DFT results

- ZnSiO3 (Pmn21): DFT-PBE lattice constant a 2.941 Å, lattice constant b 4.883 Å, lattice constant c 9.883 Å, density 3.311 g/cm³, mean distance to the nearest neighbour 1.669 Å; vs observed: ZnSiO3 (amorphous): density 3.86 g/cm³ (glass)
- Al4P2AsSb (#8): DFT-PBE lattice constant a 13.47 Å, lattice constant b 4.058 Å, lattice constant c 7.026 Å, density 3.217 g/cm³, mean distance to the nearest neighbour 2.436 Å, β of the conventional cell 100.0 °
- BiVSe4 (#187), +1.5% (0001) biaxial strain: PBE+D3(BJ) lattice constant a 3.553 Å, lattice constant c 12.81 Å, density 6.826 g/cm³, mean distance to the nearest neighbour 2.720 Å, shortest distance from Se to its first shell of neighbours 2.555 Å, longest distance from Se to its first shell of neighbours 2.885 Å
- Mn3Co3Pt2 (#99), ε_[110] = +1.2%, uniaxial: DFT-PBE (remark: not the ground state) lattice constant a 3.818 Å, lattice constant c 7.368 Å, density 11.31 g/cm³, mean distance to the nearest neighbour 2.575 Å, shortest distance from Mn to its first shell of neighbours 2.584 Å, longest distance from Mn to its first shell of neighbours 2.819 Å
- PtPdTeSe3 (Pc), +2% biaxial strain in the (001) plane: rev-vdW-DF2 lattice constant a 7.639 Å, lattice constant b 6.083 Å, lattice constant c 6.051 Å, density 7.866 g/cm³, mean distance to the nearest neighbour 2.490 Å, shortest distance from Te to its first shell of neighbours 2.587 Å
- Hf4Sn2SiGeO16 (#47), ε_[010] = +1%, uniaxial: DFT-PBE lattice constant a 6.240 Å, lattice constant b 6.773 Å, lattice constant c 6.740 Å, density 7.625 g/cm³, mean distance to the nearest neighbour 1.969 Å, shortest distance from Si to its first shell of neighbours 1.841 Å
- δ′-niobium nitride, pressurized to 5 GPa: DFT-PBE lattice constant a 2.967 Å, lattice constant c 5.536 Å, density 8.410 g/cm³, mean distance to the nearest neighbour 2.202 Å, shortest distance from N to its first shell of neighbours 2.202 Å, longest distance from N to its first shell of neighbours 2.202 Å; vs observed: NbN (phase not stated) at ambient pressure: density 8.4 g/cm³ (298 K); NbN (δ', P63/mmc) at ambient pressure: a = 2.97, c = 5.55 Å
- sodium tetrachloroindate (#166), pressurized to 3 GPa: DFT-PBEsol lattice constant a 4.804 Å, lattice constant c 19.73 Å, density 3.532 g/cm³, mean distance to the nearest neighbour 2.590 Å, shortest distance from In to its first shell of neighbours 2.390 Å, longest distance from In to its first shell of neighbours 2.390 Å
- In3GaSe4, sheet: DFT-PBEsol lattice constant a 3.926 Å, lattice constant b 6.817 Å, mean distance to the nearest neighbour 2.569 Å, height between the outermost atoms 5.333 Å, shortest distance from Ga to its first shell of neighbours 2.468 Å, longest distance from Ga to its first shell of neighbours 2.625 Å
- ordered Fe3Ge0.5Si0.5 (#123), +1% (001) biaxial strain: DFT-PBE lattice constant a 3.654 Å, lattice constant c 7.108 Å, density 7.626 g/cm³, mean distance to the nearest neighbour 2.536 Å, shortest distance from Fe to its first shell of neighbours 2.523 Å, longest distance from Fe to its first shell of neighbours 2.584 Å
- Ni3Ag3Sn2 (#25), -1% (010) biaxial strain: DFT-PBEsol lattice constant a 4.389 Å, lattice constant b 5.749 Å, lattice constant c 4.800 Å, density 10.11 g/cm³, mean distance to the nearest neighbour 2.703 Å, shortest distance from Ni to its first shell of neighbours 2.669 Å
- VPtNi (C2/c): DFT-PBEsol lattice constant a 4.509 Å, lattice constant b 7.880 Å, lattice constant c 4.556 Å, density 13.33 g/cm³, mean distance to the nearest neighbour 2.581 Å, β of the conventional cell 110.3 °
- Co2NiSi6 (#139), +1.2% (001) biaxial strain: DFT-PBE lattice constant a 3.844 Å, lattice constant c 15.91 Å, density 4.874 g/cm³, mean distance to the nearest neighbour 2.322 Å, shortest distance from Ni to its first shell of neighbours 2.352 Å, longest distance from Ni to its first shell of neighbours 2.352 Å
- SnSb2Te4 (#166): rev-vdW-DF2 lattice constant a 4.367 Å, lattice constant c 41.50 Å, density 6.343 g/cm³, mean distance to the nearest neighbour 3.084 Å; vs observed: a = 4.298, c = 41.43 Å (powder, synchrotron X-ray diffraction), density 6.493 g/cm³ (trigonal, calculated from lattice parameters)
- Ca2SrP2O8 (#166), ε_[0001] = +1.2%, uniaxial: DFT-r2SCAN lattice constant a 5.266 Å, lattice constant c 19.28 Å, density 3.848 g/cm³, mean distance to the nearest neighbour 1.743 Å, shortest distance from O to its first shell of neighbours 1.536 Å, longest distance from O to its first shell of neighbours 1.542 Å
- TiSn2Se6 (#148): rev-vdW-DF2 lattice constant a 6.641 Å, lattice constant c 17.46 Å, density 5.672 g/cm³, mean distance to the nearest neighbour 2.628 Å
- ordered Zr1.5Ti1.5C2 (#156): DFT-PBEsol lattice constant a 3.179 Å, lattice constant c 15.75 Å, density 5.603 g/cm³, mean distance to the nearest neighbour 2.169 Å
- Ti2CN (P4/mmm): DFT-PBEsol lattice constant a 3.004 Å, lattice constant c 4.249 Å, density 5.275 g/cm³, mean distance to the nearest neighbour 2.124 Å, shortest distance from Ti to its first shell of neighbours 2.124 Å, longest distance from Ti to its first shell of neighbours 2.124 Å
- Mn6SnGeC2 (#123), ε_[001] = +2%, uniaxial: DFT-PBE lattice constant a 3.834 Å, lattice constant c 7.854 Å, density 7.838 g/cm³, mean distance to the nearest neighbour 2.082 Å, shortest distance from Sn to its first shell of neighbours 2.711 Å, longest distance from Sn to its first shell of neighbours 2.830 Å
- NaBiO2 (#166), +4.5% (10-10) biaxial strain: DFT-PBE lattice constant a 3.519 Å, lattice constant c 17.98 Å, density 6.603 g/cm³, mean distance to the nearest neighbour 2.446 Å, shortest distance from Bi to its first shell of neighbours 2.427 Å, longest distance from Bi to its first shell of neighbours 2.477 Å
- Ta2WMo2 (Fmmm), +1.6% uniaxial strain along [001]: DFT-PBEsol lattice constant a 3.175 Å, lattice constant b 4.521 Å, lattice constant c 22.72 Å, density 15.02 g/cm³, mean distance to the nearest neighbour 2.733 Å, shortest distance from Mo to its first shell of neighbours 2.690 Å
- potassium tetrachloropalladate(II) (#123), -0.75% (001) biaxial strain: DFT-r2SCAN lattice constant a 7.009 Å, lattice constant c 4.101 Å, density 2.691 g/cm³, mean distance to the nearest neighbour 2.574 Å, shortest distance from Pd to its first shell of neighbours 2.316 Å, longest distance from Pd to its first shell of neighbours 2.316 Å; vs observed: unstrained K2PdCl4 (P4/mmm): density 2.67 g/cm³ (flotation); unstrained K2PdCl4 (tetragonal, P4/mmm): a = 7.054, c = 4.108 Å
- LiMg2Ga (#225): DFT-PBE lattice constant a 6.665 Å, density 2.810 g/cm³, mean distance to the nearest neighbour 2.886 Å; vs observed: a = 6.569 Å (diffraction)
- ordered Sn0.25Si0.75 (#160): DFT-PBEsol lattice constant a 4.034 Å, lattice constant c 39.71 Å, density 3.614 g/cm³, mean distance to the nearest neighbour 2.426 Å, shortest distance from Sn to its first shell of neighbours 2.526 Å, longest distance from Sn to its first shell of neighbours 2.596 Å
- cryolite-type Na3ScCl6, -2.4% (001) biaxial strain: DFT-PBE lattice constant a 6.622 Å, lattice constant b 7.033 Å, lattice constant c 12.34 Å, density 2.258 g/cm³, mean distance to the nearest neighbour 2.581 Å, shortest distance from Cl to its first shell of neighbours 2.477 Å
- BaZrFe4P4 (#12), -1.6% (100) biaxial strain: DFT-PBE lattice constant a 11.17 Å, lattice constant b 3.785 Å, lattice constant c 7.660 Å, density 6.237 g/cm³, mean distance to the nearest neighbour 2.344 Å, shortest distance from Zr to its first shell of neighbours 2.968 Å
- GaAlPSb (#156): DFT (LDA) lattice constant a 4.049 Å, lattice constant c 6.700 Å, density 4.354 g/cm³, mean distance to the nearest neighbour 2.422 Å
- Ho4FeAs (#124): DFT-PBE lattice constant a 6.893 Å, lattice constant c 6.141 Å
- Fe2PtPd (#65), pressurized to 2 GPa: DFT-PBEsol lattice constant a 5.346 Å, lattice constant b 7.425 Å, lattice constant c 2.671 Å, density 12.94 g/cm³, mean distance to the nearest neighbour 2.649 Å, shortest distance from Fe to its first shell of neighbours 2.649 Å
- Na3TlCoO3 (#9): PBE+U lattice constant a 11.31 Å, lattice constant b 5.784 Å, lattice constant c 9.117 Å, β of the conventional cell 114.5 °
- TiRu3Al6 (Amm2): DFT-r2SCAN lattice constant a 4.354 Å, lattice constant b 4.352 Å, lattice constant c 14.87 Å, density 6.049 g/cm³, mean distance to the nearest neighbour 2.567 Å, shortest distance from Al to its first shell of neighbours 2.507 Å
- magnesium hexafluorozirconate (#225), pressurized to 10 GPa: DFT-PBE lattice constant a 7.784 Å, density 3.232 g/cm³, mean distance to the nearest neighbour 1.917 Å, shortest distance from Mg to its first shell of neighbours 1.907 Å, longest distance from Mg to its first shell of neighbours 1.907 Å, change in volume -9.792 %